Simulation summary

Ir₃Si₂Al [P4/mmm, tetragonal] by HSE06 -> formation energy per atom -0.71 eV atom⁻¹
LiZnN [R3m] by PET-OMat-S (machine-learned potential) -> formation energy per atom -0.19 eV atom⁻¹ [experiment: LiZnN (F-43m): formation enthalpy = -137 kJ/mol (powder, high-temperature oxide melt drop solution calorimetry)]
In₂AgCuSe₂Te₂ [P1, triclinic] by LDA (remark: doubtful: it includes the strain energy of another functional's geometry) -> formation energy per atom -0.27 eV atom⁻¹
Cs₂AsF₅ [I4mm, tetragonal] by SCAN+rVV10 -> formation energy per atom -2.73 eV atom⁻¹
TiTaWRu3 [P3m1] by optB86b-vdW -> formation energy per atom -0.23 eV atom⁻¹
AuAg2Zn [P4/mmm] by rMS-RPBEl -> formation energy per atom -0.11 eV atom⁻¹
MgCaY₂Cs₂Se₆ [Amm2, orthorhombic] by r2SCAN -> formation energy per atom -1.88 eV atom⁻¹
PtSn₂NbS₈ [P2/m, monoclinic] by LDA -> formation energy per atom -0.75 eV atom⁻¹
Fe₃V [Pm3̄m, cubic] by WC (remark: doubtful) -> formation energy per atom -0.07 eV atom⁻¹
Al₂Ca₃Te₆ [R3, rhombohedral] by r2SCAN+rVV10 -> formation energy per atom -1.04 eV atom⁻¹
AgPdSc [Cmcm, orthorhombic] by optB88-vdW (remark: doubtful: it includes the strain energy of another functional's geometry) -> formation energy per atom -0.63 eV atom⁻¹
Y₂CN₂O₂ [P6₃/mmc, hexagonal] by PBEsol -> formation energy per atom -2.25 eV atom⁻¹
Zn₂HgBeS₄ [R3m, rhombohedral] by HSE06 -> formation energy per atom -0.76 eV atom⁻¹
V₂NbC₂ [R3̄m, rhombohedral] by PBEsol -> formation energy per atom -0.56 eV atom⁻¹
K₂I₃Br [C2/m, monoclinic] by PBEsol -> formation energy per atom -1.15 eV atom⁻¹
AuCaAs [P6₃mc, hexagonal] by LDA (remark: doubtful: it includes the strain energy of another functional's geometry) -> formation energy per atom -0.90 eV atom⁻¹
GePb2Si2C4Sn [P1] by r2SCAN -> formation energy per atom 0.64 eV atom⁻¹
LiLuPdSn [F-43m] by MACE-MPA-0 (machine-learned potential) -> formation energy per atom -0.79 eV atom⁻¹
Ag₂Cs₂Si₃C [Pmm2, orthorhombic] by r2SCAN -> formation energy per atom 0.59 eV atom⁻¹
Heusler InPd₂Zr by MS-B86bl -> formation energy per atom -0.77 eV atom⁻¹
InAuSe₂ [P1, triclinic] by PBEsol -> formation energy per atom -0.27 eV atom⁻¹
WZnF₆ [R3̄, rhombohedral] by r2SCAN+rVV10 -> formation energy per atom -2.46 eV atom⁻¹
TiAlH6 [R-3] by HSE06 (remark: doubtful: a missing or small moment may come from starting with too little spin, or none) -> formation energy per atom 0.09 eV atom⁻¹
Ta3Nb5AlGaGe2 [P1] by r2SCAN -> formation energy per atom -0.36 eV atom⁻¹